| Crystal | Space group | Case | Functional | Remark | Highest-frequency Γ mode without LO–TO splitting [cm⁻¹] | experiment |
|---|---|---|---|---|---|---|
| Cu2WTa | No. 225 | - | DFT (PBEsol) | without LO-TO splitting | 176 | - |
| Ag2AuSb | No. 164 | - | DFT (PBEsol) | without LO-TO splitting | 162 | - |
| BiNaSe2 | No. 166 | - | DFT (PBEsol) | without LO-TO splitting | 166 | - |
| Al2InN3 | No. 119 | - | DFT (PBEsol) | without LO-TO splitting | 714 | - |
| Hf2CO | No. 164 | - | SevenNet-0 (machine-learned potential) | without LO-TO splitting | 519 | - |
| TaP | No. 109 | - | BLYP | without LO-TO splitting | 390 | highest zone-centre phonon = 411 cm⁻¹ (single crystal, Raman at room temperature) |
| Ru2CaGe2 | No. 139 | - | PET-OMAD-S (machine-learned potential) | without LO-TO splitting | 283 | - |
| rock-salt NaCl | Fm-3m | +1.5% biaxial strain in the (001) plane | DFT (r2SCAN) | without LO-TO splitting | 192 | NaCl (Fm-3m): highest zone-centre phonon = 164 cm⁻¹ (film, far-infrared transmission) |
| CdHgSSe | P3m1 | - | DFT (PBE) | without LO-TO splitting | 240 | - |
| hexagonal close-packed Lu | - | +1% equibiaxial strain in (0001) | DFT (PBE) | without LO-TO splitting | 126 | - |
| ordered ZnS0.5Te0.5 | No. 156 | - | DFT (PBEsol) | without LO-TO splitting | 298 | - |
| NbSiC | No. 129 | - | PET-MAD-S 1.6 (machine-learned potential) | without LO-TO splitting | 813 | - |
| antiperovskite Ca3NBi | Pm-3m | - | PET-OMAD-S (machine-learned potential) | without LO-TO splitting | 312 | - |
| TiMoN2 | No. 187 | with the lattice vectors of HfTiN2 | MACE-MPA-0 (machine-learned potential) | without LO-TO splitting | 420 | - |
| GaBAs2 | No. 115 | +2% equibiaxial strain in (001) | DFT (PBEsol) | without LO-TO splitting | 592 | - |
| TiNb3 | P4/mmm | - | DFT (r2SCAN) | without LO-TO splitting | 230 | - |
| rocksalt NaBr | - | at 6 GPa | PET-OMAD-S (machine-learned potential) | without LO-TO splitting | 204 | NaBr (Fm-3m): highest zone-centre phonon = 135 cm⁻¹ (film, far-infrared transmission) |
| Ta2CuAl5 | P4/mmm | - | PET-OMAD-S (machine-learned potential) | without LO-TO splitting | 346 | - |
| Ti | No. 191 | - | DFT (PBEsol) | without LO-TO splitting | 223 | - |
| delafossite CuInO2 | R-3m | - | PET-OMAD-S (machine-learned potential) | without LO-TO splitting | 651 | highest zone-centre phonon = 678 cm⁻¹ (3-layer polytype, powder, Raman) |
| Ga2ScYN4 | No. 99 | - | PET-OMat-S+D3(BJ) (machine-learned potential) | without LO-TO splitting | 745 | - |
| NiRuSi2 | No. 123 | - | PET-OMat-S (machine-learned potential) | without LO-TO splitting | 434 | - |
| beta1-AlCu3 | No. 225 | +1.6% equibiaxial strain in (001) | PET-OMat-S (machine-learned potential) | without LO-TO splitting | 283 | - |
| Mg2CaAs2 | No. 164 | at 4 GPa | DFT (PBEsol) | without LO-TO splitting | 302 | - |